Simulation summary

According to GGA-PBEsol, TiSiO4 (space group P2) has an a-axis lattice constant of 5.821 Å, a lattice parameter b of 5.332 Å, a unit-cell parameter c of 9.235 Å, a mass density of 2.432 g/cm^3, an average distance from each atom to its closest neighbor of 1.676 Å and a β angle of the conventional unit cell of 90.10 deg. At the GGA-PBEsol level, MgSnAs2 (space group R3m) shows an a-axis lattice constant of 4.290 Å, a unit-cell parameter c of 20.77 Å, a mass density of 4.408 g/cm^3, an average distance from each atom to its closest neighbor of 2.582 Å, a shortest Mg–X distance (X in the first shell) of 2.535 Å and a maximum distance from Mg to its first-shell neighbors of 2.716 Å. At the r²SCAN level, Sc2InAl3Mg3O12 (space group Cm) shows an a-axis lattice constant of 5.639 Å, a lattice parameter b of 9.768 Å, a unit-cell parameter c of 8.522 Å, a mass density of 3.994 g/cm^3, an average distance from each atom to its closest neighbor of 1.930 Å and a β angle of the conventional unit cell of 102.7 deg. At the GGA-PBEsol level, NbRu4MoC6 (space group P-6m2) shows an a-axis lattice constant of 2.892 Å, a unit-cell parameter c of 16.47 Å, a mass density of 9.257 g/cm^3, an average distance from each atom to its closest neighbor of 2.139 Å, a shortest Ru–X distance (X in the first shell) of 2.112 Å and a maximum distance from Ru to its first-shell neighbors of 2.188 Å. Experiment gives SrFeO3 (perovskite type, Pm-3m) a = 3.869 Å. Experiment gives SrFeO3 (perovskite, Pm-3m) a density of 5.488 g/cm³ (from unit-cell volume). At the GGA-PBE level, cubic perovskite SrFeO3 (space group Pm-3m) (spins alternating (001) planes) shows an a-axis lattice constant of 3.856 Å, a mass density of 5.547 g/cm^3 and an average distance from each atom to its closest neighbor of 2.083 Å. According to r²SCAN, Hf2Nb3N5 (space group R-3m) (under an applied pressure of 10 GPa) has an a-axis lattice constant of 3.122 Å, a unit-cell parameter c of 38.22 Å, a mass density of 10.90 g/cm^3, an average distance from each atom to its closest neighbor of 2.198 Å, a shortest Nb–X distance (X in the first shell) of 2.193 Å and a maximum distance from Nb to its first-shell neighbors of 2.233 Å. According to GGA-PBE, Co3NiSi8 (space group Pm-3m) has an a-axis lattice constant of 5.370 Å, a mass density of 4.936 g/cm^3, an average distance from each atom to its closest neighbor of 2.321 Å, a shortest Co–X distance (X in the first shell) of 2.319 Å and a maximum distance from Co to its first-shell neighbors of 2.319 Å. At the GGA-PBEsol level, TaMoNi6 (space group P-6m2) (under an applied pressure of 2.5 GPa) shows an a-axis lattice constant of 5.029 Å, a unit-cell parameter c of 4.223 Å, a mass density of 11.29 g/cm^3, an average distance from each atom to its closest neighbor of 2.489 Å and a mean Ta-site bond distance (CN = 12) of 2.549 Å. At the r²SCAN level, Ba2TiSnO6 (space group P4/mmm) ((001) in-plane biaxial strain of -1%) shows an a-axis lattice constant of 4.033 Å, a unit-cell parameter c of 8.170 Å, a mass density of 6.712 g/cm^3, an average distance from each atom to its closest neighbor of 2.165 Å, a shortest Ti–X distance (X in the first shell) of 1.969 Å and a maximum distance from Ti to its first-shell neighbors of 2.017 Å. According to GGA-PBE, Al3B4N6P (space group Imm2) ((100) in-plane biaxial strain of +1%) has an a-axis lattice constant of 2.752 Å, a lattice parameter b of 2.901 Å, a unit-cell parameter c of 30.64 Å, a mass density of 3.248 g/cm^3, an average distance from each atom to its closest neighbor of 1.715 Å and a shortest B–X distance (X in the first shell) of 1.624 Å. In the lab, unstrained Si3N4 (β, P63/m) shows a = 7.595, c = 2.902 Å (X-ray diffraction) and a density of 3.187 g/cm³ (calculated from lattice constants). At the GGA-PBE level, β-Si3N4 ((0001) in-plane biaxial strain of +0.75%) shows an a-axis lattice constant of 7.718 Å, a unit-cell parameter c of 2.917 Å, a mass density of 3.096 g/cm^3, an average distance from each atom to its closest neighbor of 1.752 Å, a shortest N–X distance (X in the first shell) of 1.752 Å and a maximum distance from N to its first-shell neighbors of 1.757 Å. When AuSn4 (Ccce) is measured, a = 6.516 Å (298 K, Bond X-ray diffractometry, on the paper's own axes). When unstrained AuSn4 (η, PtSn4 type, Aea2) is measured, the density is 9.2 g/cm³. According to r²SCAN, eta-AuSn4 (space group Ccce) ((010) in-plane biaxial strain of -0.75%) has an a-axis lattice constant of 6.443 Å, a lattice parameter b of 12.13 Å, a unit-cell parameter c of 6.486 Å, a mass density of 8.803 g/cm^3, an average distance from each atom to its closest neighbor of 2.884 Å and a shortest Sn–X distance (X in the first shell) of 2.884 Å. At the r²SCAN level, WNbCo6 (space group P4/mmm) ((001) in-plane biaxial strain of +2.4%) shows an a-axis lattice constant of 3.667 Å, a unit-cell parameter c of 7.002 Å, a mass density of 11.12 g/cm^3, an average distance from each atom to its closest neighbor of 2.520 Å, a shortest Co–X distance (X in the first shell) of 2.505 Å and a maximum distance from Co to its first-shell neighbors of 2.593 Å. At the GGA-PBEsol level, TiIrO4 (space group Cmmm) (uniaxially strained by +1.5% along [001]) shows an a-axis lattice constant of 6.385 Å, a lattice parameter b of 6.409 Å, a unit-cell parameter c of 3.106 Å, a mass density of 7.946 g/cm^3, an average distance from each atom to its closest neighbor of 1.969 Å and a shortest Ir–X distance (X in the first shell) of 1.968 Å. According to GGA-PBE, Li3Fe3NbO8 (space group R-3m) (+0.75% uniaxial strain along [0001]) has an a-axis lattice constant of 6.025 Å, a unit-cell parameter c of 15.02 Å, a mass density of 4.317 g/cm^3, an average distance from each atom to its closest neighbor of 2.059 Å, a shortest Nb–X distance (X in the first shell) of 1.995 Å and a maximum distance from Nb to its first-shell neighbors of 1.995 Å. According to r²SCAN, Ba3Ti2ZrO9 (space group Cmmm) (-1.6% biaxial strain in the (001) plane) has an a-axis lattice constant of 5.649 Å, a lattice parameter b of 16.94 Å, a unit-cell parameter c of 4.133 Å, a mass density of 6.237 g/cm^3, an average distance from each atom to its closest neighbor of 2.141 Å and a shortest Ti–X distance (X in the first shell) of 1.934 Å. Measurements on NiFe (P4/mmm) find a = 2.533, c = 3.582 Å (diffraction). Measurements on NiFe (tetrataenite, P4/mmm) find a density of 8.28 g/cm³. At the GGA-PBEsol level, L10 NiFe shows an a-axis lattice constant of 2.467 Å, a unit-cell parameter c of 3.534 Å, a mass density of 8.844 g/cm^3 and an average distance from each atom to its closest neighbor of 2.467 Å. At the GGA-PBEsol level, Ni4Ag5Sn3 (space group P3m1) (under an applied pressure of 1.5 GPa) shows an a-axis lattice constant of 4.409 Å, a unit-cell parameter c of 10.99 Å, a mass density of 10.14 g/cm^3, an average distance from each atom to its closest neighbor of 2.611 Å, a shortest Ag–X distance (X in the first shell) of 2.589 Å and a maximum distance from Ag to its first-shell neighbors of 3.453 Å. In the lab, SrTiO3 (Pm-3m) at ambient pressure shows a = 3.91 Å (single crystal, 298 K, (110)-oriented substrate, X-ray diffraction). In the lab, SrTiO3 (perovskite, Pm-3m) at ambient pressure shows a density of 5.12 g/cm³ (from unit-cell volume). At the GGA-PBEsol level, SrTiO3 (space group Pm-3m) (under an applied pressure of 20 GPa) shows an a-axis lattice constant of 3.782 Å, a mass density of 5.632 g/cm^3 and an average distance from each atom to its closest neighbor of 2.048 Å. According to GGA-PBE, ScGa2AlO6 (space group R3) (+1.5% biaxial strain in the (0001) plane) has an a-axis lattice constant of 5.148 Å, a unit-cell parameter c of 13.57 Å, a mass density of 4.917 g/cm^3, an average distance from each atom to its closest neighbor of 1.955 Å, a shortest Ga–X distance (X in the first shell) of 1.974 Å and a maximum distance from Ga to its first-shell neighbors of 2.150 Å. According to GGA-PBE, CaMgCo2Al8 (space group Cmmm) has an a-axis lattice constant of 7.944 Å, a lattice parameter b of 14.20 Å, a unit-cell parameter c of 3.794 Å, a mass density of 3.089 g/cm^3, an average distance from each atom to its closest neighbor of 2.524 Å and a shortest Co–X distance (X in the first shell) of 2.276 Å. At the GGA-PBEsol level, TaNb2N3 (space group P-6m2) ((0001) in-plane biaxial strain of +1.5%) shows an a-axis lattice constant of 2.975 Å, a unit-cell parameter c of 8.542 Å, a mass density of 10.37 g/cm^3, an average distance from each atom to its closest neighbor of 2.228 Å, a shortest Ta–X distance (X in the first shell) of 2.227 Å and a maximum distance from Ta to its first-shell neighbors of 2.227 Å. At the GGA-PBE level, Zr3Si5C8 (space group P3m1) (uniaxially strained by -1% along [0001]) shows an a-axis lattice constant of 3.267 Å, a unit-cell parameter c of 21.81 Å, a mass density of 4.202 g/cm^3, an average distance from each atom to its closest neighbor of 1.946 Å, a shortest C–X distance (X in the first shell) of 1.852 Å and a maximum distance from C to its first-shell neighbors of 2.112 Å. According to PBE+D3(BJ), TaMo3S6Se2 (space group Pm) ((001) in-plane biaxial strain of +2%) has an a-axis lattice constant of 5.686 Å, a lattice parameter b of 3.284 Å, a unit-cell parameter c of 12.12 Å, a mass density of 6.008 g/cm^3, an average distance from each atom to its closest neighbor of 2.446 Å and a shortest S–X distance (X in the first shell) of 2.415 Å.